According to DFT-PBEsol, GaAlSb2 (#115) (under biaxial strain of +0.75% in the (001) plane) has a calculated VBM–CBM gap of 0.3 eV.

According to DFT-PBEsol, Li2IBr (P4/mmm) (remark: doubtful: the cell and its end members may not have kept one structure) has a LiBr–LiI mixing energy (Fm-3m endmembers as reference) of 26.30 meV per atom.

At the DFT-PBEsol level, WMoNSi (#25) shows a ΔEf of -0.2 eV per atom.

According to DFT (LDA), TaMo (#65) has a calculated VBM–CBM gap of 0.0 eV.

At the PET-OMAD-S (machine-learned potential) level, NbRe2 (#164) shows a shear modulus (VRH average) of 89.78 GPa, an E_Hill of 244.3 GPa, a c11 of 430.3 GPa, a c12 of 237.9 GPa, a c13 of 218.8 GPa and a c33 of 413.1 GPa.

According to DFT-PBEsol, NiAgRu2 (#123) has a θD^el of 388.0 K.

When SbIn (F-43m) is measured, the volume is 34.12 Å³/atom (diffraction). According to DFT-PBEsol, CsCl-type SbIn (#221) has a V/N of 26 Å^3/atom.

According to PW91, InTe-II (at p = 6 GPa) has a mean density of states in a window of roughly ±0.2 eV centred on EF of 0.423 states/eV per atom and a mean magnitude of the group velocity on the Fermi surface of 10.79 10⁵ m/s.

When AlAs (F-43m) is measured, the volume is 22.67 Å³/atom (diffraction). According to RPBE+D3, AlAs has a V/N of 23 Å^3/atom.

According to DFT-r2SCAN, TaNbMoC2 (#160) has a mean density of states in a window of roughly ±0.2 eV centred on EF of 0.495 states/eV per atom, a Drude plasma energy ħω_p averaged over directions of 5.738 eV, an ωp (basal plane) of 5.339 eV, a c-axis Drude plasma frequency of 6.461 eV, a product of resistivity and electron mean free path, averaged over directions of 8.790 10⁻¹⁶ Ω m² and a basal-plane ρλ of 9.696 10⁻¹⁶ Ω m².

At the PET-OMAD-S (machine-learned potential) level, zircon-type CaCrO4 shows a shear modulus (VRH average) of 31.31 GPa, an E_Hill of 82.46 GPa, a c11 of 138.1 GPa, a c12 of 23.93 GPa, a c13 of 45.46 GPa and a c33 of 181.6 GPa.

According to GLLB-SC, CaAlSiH (P3m1) has an electron effective mass of 0.38 mₑ.

According to DFT-PBEsol, HfTaCu2 (#187) (in the unit cell of TiTaCu2) has a mean density of states in a window of roughly ±0.2 eV centred on EF of 0.679 states/eV per atom, a mean magnitude of the group velocity on the Fermi surface of 3.402 10⁵ m/s, a Drude plasma energy ħω_p averaged over directions of 4.792 eV, an ωp (basal plane) of 4.732 eV, a c-axis Drude plasma frequency of 4.910 eV and a product of resistivity and electron mean free path, averaged over directions of 11.53 10⁻¹⁶ Ω m².

According to EAM (force field), AgCuAl2 (#156) (remark: doubtful: it relaxed to a cell whose proportions differ from the given one's by over 8%) has a shear modulus (VRH average) of 30.83 GPa, an E_Hill of 83.95 GPa, a c11 of 163.4 GPa, a c12 of 93.82 GPa, a c13 of 71.33 GPa and a c33 of 125.7 GPa.

At the PET-OMat-S (machine-learned potential) level, YAuGa (#194) shows a B0 of 84 GPa.

In the lab, LiZnN (F-43m) shows a volume of 9.67 Å³/atom (diffraction). At the DFT-r2SCAN level, Nowotny–Juza LiZnN shows a V/N of 10 Å^3/atom.